Simulation summary

Ga₆MnY (P4/mmm, #123) was studied in DFT (r2SCAN), where its volume per atom equals 18.1 Å^3/atom. Within DFT (r2SCAN), EuZn₂ (Imma, #74) is found to have a volume per atom of 21.6 Å^3/atom. NiInGa (F-43m) was studied in DFT (r2SCAN), where its volume per atom equals 17.2 Å^3/atom. Within r2SCAN+rVV10, SiP (R3m) is found to have a volume per atom of 20.6 Å^3/atom. Experimentally, SiP (Cmc21) has a volume of 20.64 Å³/atom (293 K, diffraction). Within DFT (r2SCAN), Sc₃Ti (Imm2, #44) is found to have a volume per atom of 23.1 Å^3/atom. Within DFT (r2SCAN), Al₂ErNi (Cmcm, #63) is found to have a volume per atom of 17.2 Å^3/atom. C4H6N2O4S (P-1) was studied in r2SCAN+rVV10, where its volume per atom equals 9.1 Å^3/atom. Experiment gives it a volume of 9.48 Å³/atom (100 K, diffraction). Within DFT (r2SCAN), Ca₂PdPt (P4/mmm, #123) is found to have a volume per atom of 21.1 Å^3/atom. NbNi₁₄Zn (P4/mmm, #123) was studied in DFT (r2SCAN), where its volume per atom equals 11.1 Å^3/atom. Within DFT (r2SCAN), IrLa₂Pt₃Si₄ (P4̄m2, #115) is found to have a volume per atom of 18.0 Å^3/atom. AgAu₄Sb (Cmmm, #65) was studied in DFT (r2SCAN), where its volume per atom equals 18.9 Å^3/atom. Within r2SCAN+rVV10, CuFrO (Cmcm, #63) is found to have a volume per atom of 26.1 Å^3/atom. Cl₆GdNp (C2, #5) was studied in r2SCAN+rVV10, where its volume per atom equals 31.6 Å^3/atom. Within DFT (r2SCAN), Pd₂SnTi₂ (Cmcm, #63) is found to have a volume per atom of 16.6 Å^3/atom. Cl₈CoLi₅ (Cmmm, #65) was studied in r2SCAN+U, where its volume per atom equals 18.5 Å^3/atom. Within DFT (r2SCAN), La2Cu4Al5 (Fmmm) is found to have a volume per atom of 18.6 Å^3/atom. Ba₅N₅V (C2/m, #12) was studied in r2SCAN+rVV10, where its volume per atom equals 24.9 Å^3/atom. Within DFT (r2SCAN), NiAlSn (F-43m) is found to have a volume per atom of 17.1 Å^3/atom. Within DFT (r2SCAN), Hf₄InRh (P4/mmm, #123) is found to have a volume per atom of 20.4 Å^3/atom. Within DFT (r2SCAN), GdO₁₂P₄Tl (C2/c, #15) is found to have a volume per atom of 13.6 Å^3/atom. Within DFT (r2SCAN), Sc2RhSi3 (P63/mmc) is found to have a volume per atom of 16.8 Å^3/atom. AsCaNNi₂ (Cmcm, #63) was studied in DFT (r2SCAN), where its volume per atom equals 13.7 Å^3/atom. Within DFT (r2SCAN), Ir₅SrZn₇ (Imm2, #44) is found to have a volume per atom of 15.9 Å^3/atom. CsNp2Se6 (C2/m) was studied in r2SCAN+rVV10, where its volume per atom equals 30.9 Å^3/atom.